Computed values

Calculations on GeSi2O6 in C2 with r2SCAN meta-GGA yield a ΔH_f of -2.59 eV/atom.
With r2SCAN meta-GGA, we obtain for CaMgZr2N4 in I-4m2 a ΔH_f of -1.61 eV/atom.
Calculations on trigonal NiGaSi2 (nickel gallium silicide) in P3m1 with r2SCAN+rVV10 yield a ΔH_f of -0.25 eV/atom.
With r2SCAN meta-GGA, we obtain for MgZn2TeO6 in R3 a ΔH_f of -1.74 eV/atom.
With r2SCAN+rVV10, we obtain for monoclinic Lu4Nb3VO16 (lutetium niobium vanadium oxide) in P2 a ΔH_f of -3.42 eV/atom.
With r2SCAN+rVV10, we obtain for LaLuBiO2 in Imma a ΔH_f of -2.94 eV/atom.
With r2SCAN meta-GGA, we obtain for Ta2GeC in P63/mmc a ΔH_f of -0.54 eV/atom.
With r2SCAN meta-GGA, we obtain for tetragonal Mg-Zr-Ga compound MgZrGa2 in P4/mmm a ΔH_f of -0.46 eV/atom.
Calculations on rhombohedral Mg2TeI2 in R-3m with r2SCAN+rVV10 yield a ΔH_f of -1.13 eV/atom.
When UB2O6 (C2/c) is measured, the formation enthalpy is -2543 kJ/mol (298.15 K, reaction calorimetry). With GGA-PBEsol, we obtain for monoclinic UB2O6 in C2/c a ΔH_f of -2.70 eV/atom.
Calculations on rhombohedral Nb2InHTe4 in R3m with GGA-PBE yield a ΔH_f of -0.39 eV/atom.
With r2SCAN+rVV10, we obtain for tetragonal AuCsBr2Cl in I4/mmm a ΔH_f of -1.13 eV/atom.
With r2SCAN meta-GGA, we obtain for cubic Pd-Zr-Ga compound Pd2ZrGa in Fm-3m a ΔH_f of -0.74 eV/atom.
Calculations on cubic K2PaNbO6 (potassium protactinium niobium oxide) in Fm-3m with r2SCAN+rVV10 yield a ΔH_f of -3.12 eV/atom.
In experiments on Fe3Si (Fm-3m), the formation enthalpy is -93.8 kJ/mol (298 K). With r2SCAN meta-GGA, we obtain for cubic Fe3Si (iron silicide) in Pm-3m a ΔH_f of -0.20 eV/atom.
With r2SCAN meta-GGA, we obtain for cubic Zr-Mn-Co-Ni compound ZrMnCoNi in F-43m a ΔH_f of -0.31 eV/atom.